DFT results

| Compound | Space group | System | Method | Theoretical E<sub>gap</sub> [eV] | expt. |
|---|---|---|---|---|---|
| rhombohedral Mg<sub>5</sub>In | R32, No. 155 | (10-10) surface, t<sub>film</sub> = 4.7 Å | HSE06 | 0.0 | - |
| monoclinic NiMo<sub>3</sub>Al<sub>2</sub>B<sub>4</sub> | Cm, No. 8 | - | PBEsol | 0.0 | - |
| SrSnS3 | R-3 | (11-20) surface, 13.6 Å film | HSE06 | 2.3 | - |
| monoclinic ScAgF<sub>4</sub> | P2<sub>1</sub>/c, No. 14 | - | PBEsol | 2.1 | - |
| orthorhombic KNaPdS<sub>2</sub> | Cmc2<sub>1</sub>, No. 36 | (010) surface, t<sub>film</sub> = 11.0 Å | HISS | 1.8 | - |
| CoMnS3 | P21/m | - | HISS | 0.0 | - |
| orthorhombic Rb<sub>2</sub>NiAs<sub>2</sub> | Cmcm, No. 63 | - | r2SCAN | 0.5 | - |
| hexagonal Ag<sub>5</sub>Al | P-62m, No. 189 | (10-10) surface, t<sub>film</sub> = 8.6 Å | r2SCAN-L | 0.0 | - |
| hexagonal V<sub>4</sub>GaGeC<sub>2</sub> | P-6m2, No. 187 | (11-20) surface, t<sub>film</sub> = 4.4 Å | HSE06 | 0.0 | - |
| cubic LiTiRhPb | F-43m, No. 216 | - | ωB97X | 5.3 | - |
| monoclinic Na<sub>3</sub>CuHg<sub>2</sub>Ge<sub>2</sub>S<sub>8</sub> | C2, No. 5 | - | PBEsol | 0.5 | - |
| orthorhombic Mg<sub>8</sub>AuAl<sub>2</sub> | Immm, No. 71 | (001) surface, t<sub>film</sub> = 14.3 Å | HSE06 | 0.0 | - |
| trigonal ordered In<sub>0.5</sub>Al<sub>0.5</sub>As | P3m1, No. 156 | - | HSE06 | 1.4 | - |
| RhCoPt2 | R-3m | (11-20) surface, 8.1 Å film | HSEsol | 0.0 | - |
| NaCl-type CeO | - | (001) surface, t<sub>film</sub> = 14.8 Å | HSE03 | 0.0 | - |
| (110) Au1 Ca2 N1 surface | Cmcm | d_slab = 6.8 Å | r2SCAN | 0.3 | - |
| Ga3As2Sb | P31m | (10-10) surface, 18.5 Å film | HISS | 1.4 | - |
| PtB | - | (100) film, about 8 Å thick, with Co for the outermost Pt | HSE06 | 0.0 | - |
| DyTiGe | - | thin (001)-oriented layer, approx. thickness 8 Å, Lu instead of the outermost Dy | HSEsol | 0.0 | - |
| rhombohedral MgCdSeTe | R3m, No. 160 | (11-20) surface, t<sub>film</sub> = 6.6 Å | HSE06 | 2.7 | - |
| monoclinic CuAgZnZrSe<sub>4</sub> | C2, No. 5 | - | SG4 | 0.9 | - |
| hexagonal Pt<sub>2</sub>Te | P6<sub>3</sub>/mmc, No. 194 | (0001) surface, t<sub>film</sub> = 13.0 Å | HSE06 | 0.0 | - |
| tetragonal MgBePb<sub>2</sub>P<sub>4</sub> | I-4, No. 82 | - | HSE06 | 1.0 | - |
| rhombohedral Pb<sub>4</sub>SnSe<sub>4</sub>Te | R-3m, No. 166 | (11-20) surface, t<sub>film</sub> = 4.3 Å | HSE06 | 1.9 | bulk Pb4SnSe4Te (alloy, Fm-3m): band gap = 0.14 eV (300 K, handbook value) |
| orthorhombic CuGa<sub>2</sub>AsSe<sub>2</sub> | Cmc2<sub>1</sub>, No. 36 | - | r2SCAN+SOC | 0.3 | - |
| tetragonal BaScSi | P4/nmm, No. 129 | - | MGGAC | 0.0 | - |
| orthorhombic KSr<sub>2</sub>BiO<sub>5</sub> | Immm, No. 71 | - | GW (G0W0@HSE06) | 3.8 | - |
| monoclinic MgNi<sub>6</sub>In<sub>5</sub> | C2/m, No. 12 | (100) surface, t<sub>film</sub> = 13.1 Å | r2SCAN | 0.0 | - |
| orthorhombic HfNb<sub>2</sub>B<sub>4</sub> | Immm, No. 71 | (100) surface, t<sub>film</sub> = 7.9 Å | HSEsol | 0.0 | - |
| tetragonal Zr<sub>2</sub>RuPd | P4/mmm, No. 123 | (110) surface, t<sub>film</sub> = 9.1 Å | HSE06 | 0.0 | - |
| cubic LaAgInGa | F-43m, No. 216 | (110) surface, t<sub>film</sub> = 12.6 Å | HSE06 | 0.0 | - |
| Hf3Ru3Ge2Si | P-62m | - | PBEsol | 0.0 | - |